Calculated properties

[PET-OMat-S (machine-learned potential)] La2LuNiAl3Ge2 [Amm2]: volume per atom = 21.1 A^3/atom
[PET-MAD-S 1.6 (machine-learned potential)] ordered Si0.125Ge0.875 [Amm2]: volume per atom = 23.9 A^3/atom
[GGA-PBEsol] ordered Hg0.2Zn0.8Se0.2S0.6Te0.2 [Pm]: volume per atom = 22.5 A^3/atom
[MACE-MPA-0 (machine-learned potential)] Ti12FeCo3 [C2/m]: volume per atom = 14.8 A^3/atom
[EAM (force field)] Pd3Pt4 [Immm]: volume per atom = 14.8 A^3/atom
[GGA-PBEsol] BrEuO [P4/nmm]: volume per atom = 20.3 A^3/atom [experimental value: volume = 20.57 Å³/atom (diffraction)]
[rVV10] Bi2Sb4Se3Te6 [Cm]: volume per atom = 32.8 A^3/atom
[r²SCAN] layered perovskite LaNaO4Ti: volume per atom = 13.2 A^3/atom
[PET-OMat-S (machine-learned potential)] Al2Ga3InN6 [R3]: volume per atom = 12.0 A^3/atom
[MACE-MPA-0 (machine-learned potential)] CoSi [Pnma]: volume per atom = 11.6 A^3/atom
[r2SCAN+D3(BJ)] Cu2P [Fm-3m]: volume per atom = 13.2 A^3/atom
[HSE06] Ca2Li3Pt3Sr4 [P1]: volume per atom = 31.6 A^3/atom